| Formula | Space group | experiment | Theory | Formation energy [eV atom⁻¹] |
|---|---|---|---|---|
| fluorite-type PtAl2 | Fm-3m | formation enthalpy = -252 kJ/mol (quoted from the de Boer and Pretorius compilations) | r²SCAN | -1.0 |
| In$_4$As$_3$Sb | Cm, #8 | - | PET-OMAD-S (machine-learned potential) | -0.2 |